When Pb$_{2}$Fe$_{2}$OS$_{2}$F$_{2}$ in I4/mmm, tetragonal (-2% biaxial strain in the (001) plane) is calculated with HSE, the volume is 16 Å³/atom.

We ran DFT-LDA on GaIn$_{3}$As$_{2}$BiSb in Cm, monoclinic (remark: doubtful: it includes the strain energy of another functional's geometry) and found that its formation energy is -0.1 eV/atom.

We ran GGA-PBEsol on MgLaAgSiGe in C2221 and found that its bulk elastic modulus is 80 GPa.

When MgHgSe2 in Pmn21 is calculated with TPSS, the formation energy is -0.7 eV/atom.

When Ge3C in P3m1 is calculated with GGA-PBEsol, the lowest q = 0 optical phonon frequency ν$_{opt}$ (minus sign if imaginary) is 64.19 1/cm.

We ran HSE on Ba$_{2}$AuBi in Fm$\bar{3}$m, cubic and found that its lowest q = 0 optical phonon frequency ν$_{opt}$ (minus sign if imaginary) is 35.00 1/cm.

When GeSi$_{2}$ in P$\bar{3}$m1, trigonal (+1.5% biaxial strain in the (0001) plane) is calculated with r²SCAN (remark: without LO-TO splitting), the top zone-centre optical mode is 479 1/cm.

We ran r²SCAN on Fe$_{3}$PbSn$_{2}$ in P6/mmm, hexagonal (remark: not the ground state; doubtful) and found that its lowest q = 0 optical phonon frequency ν$_{opt}$ (minus sign if imaginary) is 61.94 1/cm.

When YNiAl2 in Cmcm is calculated with r2SCAN+rVV10, the calculated band gap is 0.0 eV.

When MgMn$_{2}$O$_{8}$ in P$\bar{3}$m1, trigonal is calculated with optB88-vdW, the calculated minimum vertical band gap is 1.623 eV.

When ZrNbRuN3 in P6322 is calculated with GGA-PBEsol (remark: doubtful), the room-temperature resistivity is 84 micro-ohm cm.

When Zn$_{2}$SeTe in Pmn2$_{1}$, orthorhombic is calculated with HSE, the calculated band gap is 2.0 eV. When ZnSe0.5Te0.5 (alloy, F-43m) is measured, the band gap is 2.12 eV.

When CdMg$_{3}$Te$_{4}$ in Pmm2, orthorhombic is calculated with SG4, the calculated minimum vertical band gap is 1.864 eV. In experiments on CdMg3Te4 (alloy, F-43m), the band gap is 2.8 eV (film).

When BaMgPH in P63mc (-3% biaxial strain in the (0001) plane, other dimensions held) is calculated with PET-OMAD-S+D3(BJ) (machine-learned potential), the lowest q = 0 optical phonon frequency ν$_{opt}$ (minus sign if imaginary) is 77.60 1/cm.

We ran r²SCAN on NaClF in I4/mmm, tetragonal and found that its calculated band gap is 2.2 eV.

When Sr$_{3}$Ti$_{2}$SnO$_{9}$ in P$\bar{3}$m1, trigonal (-3.6% uniaxial strain along [11-20]) is calculated with SevenNet-l3i5 (machine-learned potential), the volume is 13 Å³/atom.

When In4PN2Sb in Pm is calculated with DFT-LDA, the volume is 21 Å³/atom.

We ran PET-OMat-S (machine-learned potential) on Ga7NP3As3 in R3m and found that its lowest q = 0 optical phonon frequency ν$_{opt}$ (minus sign if imaginary) is 37.13 1/cm.

We ran DFT-LDA on LaAgCuAl$_{3}$ in P$\bar{6}$m2, hexagonal (on the lattice of LaAgCuZn3) and found that its electronic density of states near the Fermi level (within about 0.2 eV) is 0.279 states/eV per atom.

When MgYAlSi$_{2}$ in P3m1, trigonal is calculated with GGA-PBEsol, the volume is 21 Å³/atom.

We ran GGA-PBEsol on NbCoAg in P6$_{3}$/mmc, hexagonal and found that its volume is 15 Å³/atom.

When Sn$_{3}$As$_{2}$Se$_{6}$ in P$\bar{3}$, trigonal is calculated with HSE, the formation energy is -0.2 eV/atom.

When MgPtAgIn in F$\bar{4}$3m, cubic is calculated with DFT-LDA, the electronic density of states near the Fermi level (within about 0.2 eV) is 0.284 states/eV per atom and the avg. Fermi velocity v$_{F}$ is 11.79 10⁵ m/s.

When SrRuIrGa$_{2}$ in I$\bar{4}$m2, tetragonal is calculated with PBEsol+DMFT, the calculated band gap is 0.0 eV.

We ran r²SCAN on Sr3CaMg6Ga2 in R3m and found that its formation energy is -0.2 eV/atom.

When MgZrF6 in R-3 is calculated with GGA-PBEsol, the volume is 16 Å³/atom.

We ran TASK on KRbNa$_{2}$Se$_{2}$ in P4mm, tetragonal (remark: doubtful) and found that its direction-averaged hole mass m$_{h}$ (harmonic mean) is 1.646 mₑ.

When Cu$_{4}$SiGeS$_{4}$Te$_{2}$ in Cm, monoclinic is calculated with r²SCAN, the D$_{calc}$ is 4.986 g/cm^3, the mean distance to the closest neighbouring atom is 2.281 angstrom, the a-axis length is 6.781 angstrom, the b is 11.35 angstrom, the c-axis lattice parameter is 6.781 angstrom and the conventional unit cell angle β is 109.6 °.

When gamma-GaSe in R3m, rhombohedral (+1.6% uniaxial strain along [11-20]) is calculated with BEEF-vdW, the volume is 28 Å³/atom. Measurements on unstrained GaSe (P63/mmc) find a volume of 24.13 Å³/atom (diffraction).

We ran PET-OMat-S (machine-learned potential) on HfWSi in Fmmm, orthorhombic and found that its volume is 16 Å³/atom.

When ScZr$_{2}$Zn$_{6}$ in P6/mmm, hexagonal is calculated with PET-OMat-S (machine-learned potential), the second-order elastic constant C$_{44}$ is 49.71 GPa, the ν$_{VRH}$ is 0.252, the longitudinal wave velocity of the polycrystalline aggregate is 5.051 km s⁻¹, the shear sound speed (polycrystalline) is 2.909 km s⁻¹ and the elastic Debye temperature θ$_{D}$ is 370.7 K.

When Mg$_{2}$Hf$_{2}$Zr in I4/mmm, tetragonal is calculated with HSE, the volume is 23 Å³/atom.